Computed values

C10H10Fe (P21/c), at 1 GPa
functional: HSE06+D3(BJ)
remark: without LO-TO splitting
top zone-centre optical mode: 3293 cm⁻¹
measured: C10H10Fe (P21/c) at ambient pressure: highest zone-centre phonon = 3105 cm⁻¹ (powder, 295 K, FTIR in KBr pellet)

CeSc2In3 (P4/mmm), with the lattice vectors of CeY2In3
functional: DFT-LDA
density of electronic states g(E) within roughly 0.2 eV on either side of the Fermi level: 1.946 states/eV per atom
spin polarization near E_F: 47.35 %
maximum local spin moment: 0.684 Bohr magnetons

LaBi (P4/mmm), under 3 GPa
functional: HSE06 hybrid DFT
calculated band gap: 0.0 eV
measured: LaBi (NaCl type, Fm-3m) at ambient pressure: band gap = 0 eV (a metal, no gap)

3R-TaSe2
functional: HSE06+D3(BJ)
calculated band gap: 0.0 eV
measured: band gap = 0 eV (a metal, no gap)

KMg4As3 (R-3m)
functional: HSE06 hybrid DFT
formation energy: -0.8 eV atom⁻¹

Sr2Si3O8 (C2/m)
functional: DFT (PBEsol)
median optical transition energy E_med: 11.68 eV

La6UO12 (R-3)
functional: MACE-MPA-0 (machine-learned potential)
mean atomic volume: 17 Å³/atom
measured: volume = 16.62 Å³/atom (diffraction)

Ni2PtCu4Al3 (P3m1), at 8 GPa
functional: DFT (PBEsol)
calculated band gap: 0.0 eV

ZrNiGa (P-62m)
functional: optB88-vdW
density of electronic states g(E) within roughly 0.2 eV on either side of the Fermi level: 0.434 states/eV per atom

2H-CuAlO2, +1% biaxial strain parallel to (10-10)
functional: HSEsol
calculated E_g (direct): 3.903 eV

Fe3CoPt4 (C2/m)
functional: DFT (PBEsol)
formation energy: -0.2 eV atom⁻¹

La4Ti3O12 (R-3), -3% biaxial strain in the (11-20) plane
functional: PET-MAD-S 1.6+D3(BJ) (machine-learned potential)
strain energy per atom: 21.25 meV/atom
half-trace of the in-plane stress tensor (compression negative): -9.982 GPa